Computed values

Q: What does PBEsol give for Os₂BaAs₂ in I4/mmm, No. 139?
A: The mass density is 10.58 g/cm3 and the DOS at the Fermi level is 0.45 per eV per atom.

Q: What does HSE06 give for ZnNdAsO in P4/nmm, No. 129 (remark: 4f levels left out)?
A: The calculated Eg (direct) is 1.50 eV.
In experiments on it, the band gap is 1.9 eV (optical).

Task: estimate the r2SCAN+rVV10 result for Bi₂PbOS₃ in P4/nmm, No. 129.
Answer: electron DOS mass 1.16 m_e, effective electron mass mn* in the direction of lowest mass 0.21 m_e, heaviest principal electron mass 7.73 m_e, CB to CB+1 separation ΔE at the CBM k-point 0.21 eV, hole density-of-states effective mass 1.54 m_e and smallest principal effective mass of holes 0.26 m_e

Q: What does r2SCAN, with a core hole give for Rh₂CaP₂ in I4/mmm, No. 139 (element: Rh)?
A: The average Rh 3d5/2 binding energy (core-hole method) is 307.38 eV and the range of Rh 3d5/2 core-level binding energies across sites is 0.00 eV.

Q: What does r2SCAN give for Sr₂BaSiO₅ in I4/mcm, No. 140?
A: The mass density is 5.22 g/cm3, the formation energy ΔEcp relative to the most competing phases is 5 meV/atom and the cohesive energy (E_coh) is 5.94 eV per atom.

Q: What does r2SCAN give for calcium metatantalate in Immm, No. 71?
A: The average volume per atom is 13 Å^3/atom.
Experimentally, CaTa2O6 (Pnma) has a volume of 12.41 Å³/atom (diffraction).

Q: What does r2SCAN give for Ni₄Ti₃P₄ in Pm, No. 6?
A: The average volume per atom is 13 Å^3/atom.

Task: estimate the r2SCAN result for AlScMgO₄ in R3m, No. 160.
Answer: total (electronic + ionic) dielectric constant 12

Task: estimate the r2SCAN result for tantalum(IV) oxide in I4₁/amd, No. 141.
Answer: average volume per atom 12 Å^3/atom
Experiment gives TaO2 (I41/a) a volume of 11.31 Å³/atom (diffraction).

Task: estimate the HSE06 result for RuMgK₂H₆ in P3̄m1, No. 164.
Answer: calculated bandgap 3.6 eV

Q: What does r2SCAN give for GeB₅O₇F₃ in Cc, No. 9?
A: The average volume per atom is 11 Å^3/atom.

Task: estimate the r2SCAN+D3 result for ArCl₂ in Ibam, No. 72.
Answer: ω_max(Γ) without LO-TO splitting 493 1/cm